Calculated properties

We ran rVV10 on ZnCu7 intermetallic in Fm-3m, cubic and found that its cell volume per atom is 12.3 Å³/atom.
When TaTiRu10 intermetallic in Pmmm, orthorhombic is calculated with r²SCAN, the calculated VBM–CBM gap is 0.00 eV.
We ran r²SCAN on Sn4ZrSTe9 in Cm and found that its density of states N(E) averaged over approximately E_F ± 0.4 eV is 0.418 states/eV per atom.
When Cs2SiS3 in C2/m, monoclinic (uniaxial [100] strain of +3%) is calculated with GGA-PBEsol, the conduction-band effective mass is 1.33 m_e.
When SrSn3Ti4O12 in Amm2 (-1% uniaxial strain along [010]) is calculated with r²SCAN, the a is 7.651 Å, the lattice constant b is 7.517 Å, the c-axis lattice parameter is 9.285 Å, the mass per unit volume is 5.144 g/cm^3, the average nearest-neighbor distance is 1.957 Å and the minimum first-shell distance around Sn is 2.263 Å.
We ran HSE06+D3 on α-N in Pa-3, cubic (at a pressure of 8 GPa) and found that its calculated VBM–CBM gap is 8.38 eV. In the lab, N2 (Pa-3) shows an optical gap of 8.5 eV (film, 6 K, VUV absorption).
We ran r2SCAN+D3(BJ) on C10H8Cl2AgI2N2 in P-1 (-3.6% biaxial strain in the (001) plane) and found that its density of states N(E) averaged over approximately E_F ± 0.4 eV is 0.110 states/eV per atom, its E(ε) − E(0) is 3.132 meV per atom and its mean biaxial stress (tension positive) is -1.132 GPa.
When Zn2MnPN4 in Amm2 is calculated with HSE, the total magnetic moment per atom is 0.00 Bohr magnetons per atom.
When Ga5AlP2Sb4 in C2, monoclinic (-0.8% equibiaxial strain in (001)) is calculated with r²SCAN, the d_max from P to its first coordination shell is 2.403 Å and the relative change in the (001) interplanar spacing is 0.665 %.
When 2H-NbSe2 (uniaxial [1-100] strain of +1.5%) is calculated with HSE06+D3(BJ), the density of states N(E) averaged over approximately E_F ± 0.2 eV is 0.737 states/eV per atom, the E(ε) − E(0) is 1.824 meV per atom and the applied uniaxial stress (σ > 0 for tension) is 2.148 GPa.
When Au8In2Bi in P-1 is calculated with r²SCAN, the calculated VBM–CBM gap is 0.00 eV.
When SnSiMn6Ge4 in P6/mmm is calculated with MACE-MPA-0 (machine-learned potential), the bulk modulus B is 96 GPa.
We ran SCAN on FePt6Au in P4/mmm and found that its total magnetic moment per atom is 0.61 Bohr magnetons per atom.
When CrMn2Co intermetallic in Fm-3m, cubic is calculated with r²SCAN (remark: doubtful: the run may have ended in a false, metastable or unconverged electronic or spin state), the c12 is 149.5 GPa, the c44 is 70.12 GPa and the largest single-site spin moment (m_max) is 3.408 μ_B.
We ran rev-vdW-DF2 on Hf2Sn3S4Se6 in P3m1, trigonal and found that its hole effective mass (harmonic mean over directions) is 0.278 m_e.
We ran r2SCAN+D3(BJ) on TaTi2Se6 in C2/m (-2.4% biaxial strain in the (001) plane) and found that its calculated VBM–CBM gap is 0.00 eV.